B8MnW (P2/m)
functional: LAK
D(E) averaged from about 0.2 eV below to about 0.2 eV above EF: 0.098 states/eV per atom
spin polarization near the Fermi level: 8.78 %
largest atomic spin magnetic moment: 0.899 Bohr magnetons

CsRbSc2Se4 (C2/m), -1% uniaxial strain along [001]
functional: DFT-PBE
unit-cell parameter a: 16.41 Å
unit-cell edge length b: 4.076 Å
lattice constant c: 6.963 Å
ρ_calc: 4.491 g cm⁻³
average nearest-neighbor distance ⟨dNN⟩: 2.933 Å
smallest first-neighbour distance of selenium: 2.748 Å

D03 Fe3Ga, on the lattice of Fe3Si
functional: DFT-PBE
D(E) averaged from about 0.2 eV below to about 0.2 eV above EF: 0.789 states/eV per atom
average vF: 2.571 10⁵ m/s
spin polarization near the Fermi level: -30.79 %
largest atomic spin magnetic moment: 2.346 Bohr magnetons
experimental value: unstrained Fe3Ga (Fm-3m): ordered moment = 1.7 μB (for Fe)

AlBN2 (P-4m2), -1% biaxial strain in the (001) plane
functional: HSE06@PBE
computed VBM–CBM gap: 4.5 eV

diamond-cubic Ge (Fd-3m)
functional: DFT-PBE
cell volume per atom: 24 Å³/atom
experimental value: volume = 22.63 Å³/atom (diffraction)

ordered Na0.75Rb0.25F (Cmmm)
functional: DFT-PBE
ΔEf: -2.6 eV atom⁻¹

AsIMg2 (R3m)
functional: PBE+D3(BJ)
remark: doubtful
low-frequency dielectric constant: 10

CoNi2Cu2 (R3m)
functional: DFT-r2SCAN
D(E) averaged from about 0.2 eV below to about 0.2 eV above EF: 0.803 states/eV per atom
spin polarization near the Fermi level: -60.59 %
largest atomic spin magnetic moment: 1.910 Bohr magnetons

IrO2, nanosheet
functional: DFT-r2SCAN
ΔEf: -0.6 eV atom⁻¹

CuInO2 (P63/mmc), on the lattice of CuGaO2
functional: DFT-PBEsol
lowest ω_opt(Γ) (< 0 if imaginary): -44.33 cm-1
one-third of the trace of the high-frequency dielectric tensor: 5.775
directionally averaged long-wavelength refractive index: 2.403

ordered SnS0.5Te0.5 (Pm), -1.5% biaxial strain in the (010) plane
functional: DFT-PBE
strain-induced change in total energy: 2.277 meV/atom
⟨σ∥⟩ (tension positive): -0.805 GPa

wurtzite AlN (P63mc), +1% biaxial strain in the (0001) plane, other dimensions held
functional: DFT-PBEsol
remark: without LO-TO splitting
highest optical phonon frequency at Γ: 702 cm-1
experimental value: AlN (F-43m): highest zone-centre phonon = 646 cm⁻¹ (film, infrared spectroscopic ellipsometry)